Simulation summary

Q: What does PBEsol give for Rb2CsYF6 [Fm-3m]?
A: The calculated E$_g$ is 5.32 eV.

Task: estimate the SevenNet-l3i5 (machine-learned potential) result for AlCu7 [P-6m2].
Answer: atomic volume 12.1 Å³/atom

Task: estimate the HSE06 result for W$_2$CrMo [P4/mmm] (remark: doubtful: it includes the strain energy of another functional's geometry).
Answer: heat of formation 0.28 eV per atom

Task: estimate the PBEsol result for TlCuO$_2$ [P6$_3$/mmc] (remark: doubtful: the average over energy may be far from the value at the Fermi level itself, and can even change the other way).
Answer: DOS within ~0.2 eV of E$_F$ 0.685 states/eV per atom

Q: What does HSE06 give for In$_2$Cu$_2$Hf$_2$Se$_5$S [Pm] (+3% [100] uniaxial strain)?
A: The calculated E$_g$ is 0.98 eV.

Task: estimate the M06-SX result for InBiSb$_2$O$_8$ [I$\bar{4}$].
Answer: calculated minimum direct band gap 4.070 eV

Task: estimate the r2SCAN result for In$_2$Si [Fm$\bar{3}$m].
Answer: average band velocity magnitude at E$_F$ 9.170 10⁵ m/s

Task: estimate the PBEsol result for TlCdCrI6 [P312].
Answer: atomic volume 38.0 Å³/atom

Task: estimate the PBE0 result for Ga$_7$AlSe$_5$S$_3$ [P3m1].
Answer: calculated minimum direct band gap 2.910 eV

Task: estimate the r2SCAN result for Zr$_6$SiP$_2$ [P$\bar{6}$2m].
Answer: heat of formation -1.05 eV per atom

Q: What does PBEsol give for Co$_7$Sn [Fm$\bar{3}$m]?
A: The net magnetization is 1.22 μ_B/atom.

Task: estimate the GAM result for IrCo$_2$NiGa$_4$ [R$\bar{3}$m].
Answer: heat of formation -0.56 eV per atom

Task: estimate the WC result for VB$_4$ [Immm] (at the lattice parameters of NbB$_4$).
Answer: DOS within ~0.2 eV of E$_F$ 0.384 states/eV per atom

Task: estimate the PET-OMat-S+D3(BJ) (machine-learned potential) result for TiMnRhGe [F$\bar{4}$3m].
Answer: atomic volume 12.9 Å³/atom

Q: What does r2SCAN+SOC give for Ta3NbW2Ag2 [Pmm2] (at 12 GPa)?
A: The DOS within ~0.2 eV of E$_F$ is 0.763 states/eV per atom.

Q: What does PET-OMAD-S (machine-learned potential) give for Sc2O3 [Pbca] (+3.6% biaxial strain in the (100) plane, other dimensions held)?
A: The energy difference ΔE with respect to the unstrained lattice is 33.70 meV atom⁻¹ and the average in-plane normal stress (+ tensile, − compressive) is 12.15 GPa.

Task: estimate the HSE06 result for In3AlN2Sb2 [Cm].
Answer: DOS within ~0.2 eV of E$_F$ 0.313 states/eV per atom

Q: What does LDA give for Li6PO5I [F-43m]?
A: The lowest ω$_{opt}$(Γ) (< 0 if imaginary) is 126.6 cm^-1.

Q: What does HSE12s give for Au$_2$CdSiTe$_4$ [I$\bar{4}$2m]?
A: The calculated E$_g$ is 0.46 eV.

Experiment gives unstrained YVO4 (zircon, I41/amd) a band gap of 3.8 eV (single crystal, optical absorption and reflectance).
Task: estimate the HSE06 result for wakefieldite (yttrium orthovanadate) (under biaxial strain of -2% in the (100) plane).
Answer: calculated minimum direct band gap 4.646 eV, hole effective mass (harmonic mean over directions) 4.037 m_e and average in-plane normal stress (+ tensile, − compressive) -7.461 GPa

Task: estimate the PBEsol+D3(BJ) result for SrAg$_2$Al$_3$ [P6/mmm].
Answer: DOS within ~0.2 eV of E$_F$ 0.263 states/eV per atom

When S (Fddd) is measured, the volume is 25.76 Å³/atom (298 K, diffraction).
Q: What does HSE06+D3(BJ) give for S (sulfur) [I4/mmm]?
A: The atomic volume is 21.1 Å³/atom.

Q: What does rVV10 give for CS$_{14}$ [R$\bar{3}$m] (under an applied pressure of 1.5 GPa) (remark: without LO-TO splitting)?
A: The top zone-centre optical mode is 1483 cm^-1.

Q: What does HSE06 give for a 2D sheet of Al$_2$TeSe (remark: doubtful)?
A: The ionization potential (IP) is 5.94 eV.